[r2SCAN] orthorhombic Hf3TiFe2 intermetallic (Amm2) (remark: doubtful): cell volume per atom = 17.1 Å^3/atom
[PET-OMat-S (machine-learned potential)] tetragonal MnPd5As (manganese palladium arsenide) (P4/mmm), -1% biaxial strain in the (001) plane (remark: not the ground state): cell volume per atom = 15.8 Å^3/atom
[SevenNet-0 (machine-learned potential)] hexagonal Mn2MoN (manganese molybdenum nitride) (P-6m2): cell volume per atom = 11.3 Å^3/atom
[SevenNet-l3i5 (machine-learned potential)] hexagonal MnFe6Ge6 (manganese iron germanide) (P6/mmm), -2% uniaxial strain along [11-20]: cell volume per atom = 13.4 Å^3/atom
[MACE-MPA-0 (machine-learned potential)] BiPb2TaO6 (I4/m): cell volume per atom = 15.4 Å^3/atom
[SOGGA] tetragonal CaAuIn3 intermetallic (I4mm): cell volume per atom = 24.4 Å^3/atom
[PBEsol] cubic Mn2CoGe (manganese cobalt germanide) (F-43m), at 12 GPa: cell volume per atom = 10.8 Å^3/atom
[PET-OMat-S (machine-learned potential)] tetragonal Ge1 S2 Sn4 Te3 (I4/mmm): cell volume per atom = 28.7 Å^3/atom
[MS2] cubic LiNbIrAl intermetallic (F-43m): cell volume per atom = 14.3 Å^3/atom
[optB88-vdW] tetragonal NiCuAl2 intermetallic (P4/mmm): cell volume per atom = 12.6 Å^3/atom
[PET-OMAD-S+D3(BJ) (machine-learned potential)] monoclinic C6H4N2O4 (P21/c), at 4.5 GPa: cell volume per atom = 8.3 Å^3/atom [experiment: C6H4N2O4 (P21/c) at ambient pressure: volume 10.42 Å³/atom (diffraction)]
[vdW-DF-cx] cubic Ti6IrBi intermetallic (Pm-3), at 6 GPa: cell volume per atom = 15.9 Å^3/atom
[BEEF-vdW] VCrPt6 (P4/mmm), -1.5% biaxial strain in the (001) plane: cell volume per atom = 15.0 Å^3/atom
[rev-vdW-DF2] rhombohedral S9 Ta1 Te1 W4 (R3m): cell volume per atom = 18.8 Å^3/atom
[PET-OMAD-S (machine-learned potential)] Al2TaC2 (Immm), at 3 GPa: cell volume per atom = 11.6 Å^3/atom
[PBEsol] rhombohedral Nb3Cr3Ge2 (niobium chromium germanide) (R32): cell volume per atom = 14.1 Å^3/atom